Computed values

PBEsol predicts that C2N3Ti8 (C2/m) (at 3 GPa) has an atomic volume of 11.4 Å^3/atom. r2SCAN+SOC gives S2SbSnY4 (P2/m) an atomic volume of 25.6 Å^3/atom. SevenNet-0 (machine-learned potential) predicts that Mn4Nb5Ru (P4/mmm) has an atomic volume of 14.7 Å^3/atom. PBEsol gives AsRb3S4 (I-43m) an atomic volume of 30.8 Å^3/atom. PBEsol gives Al2GaMn (P63/mmc) (spins 90° spiral) an atomic volume of 14.5 Å^3/atom. MACE-MPA-0 (machine-learned potential) predicts that Co3GaGe2 (P6/mmm) has an atomic volume of 13.9 Å^3/atom. PBEsol predicts that Bi2Nb6Zn (P-62m) has an atomic volume of 19.1 Å^3/atom. PET-OMat-S (machine-learned potential) gives Al5CuSe8 (F-43m) an atomic volume of 21.4 Å^3/atom. rev-vdW-DF2 predicts that GeI2La2 (R-3m) has an atomic volume of 37.1 Å^3/atom. As measured, GeI2La2 (R-3m) has a volume of 37.51 Å³/atom (diffraction). PBEsol gives Ge2In2O7 (C2/m) (at 9 GPa) an atomic volume of 12.2 Å^3/atom. Experimentally, Ge2In2O7 (C2/m) at ambient pressure has a volume of 12.54 Å³/atom (diffraction). LDA predicts that atokite (Pd3Sn) has an atomic volume of 15.3 Å^3/atom. In experiments on it, the volume is 15.71 Å³/atom (diffraction). PET-OMat-S (machine-learned potential) gives Pt3Ti (Pmmn) an atomic volume of 15.4 Å^3/atom. In the lab, Pt3Ti (P-3m1) shows a volume of 14.61 Å³/atom (diffraction). PET-OMat-S (machine-learned potential) gives CoTa4W5 (P4/mmm) an atomic volume of 16.4 Å^3/atom. r2SCAN predicts that Co6InSb (P4/mmm) has an atomic volume of 13.4 Å^3/atom. HISS gives Au2La3 (P4/mbm) an atomic volume of 29.9 Å^3/atom. PET-OMAD-S (machine-learned potential) gives Hf6MoSi (Pm-3) an atomic volume of 19.4 Å^3/atom.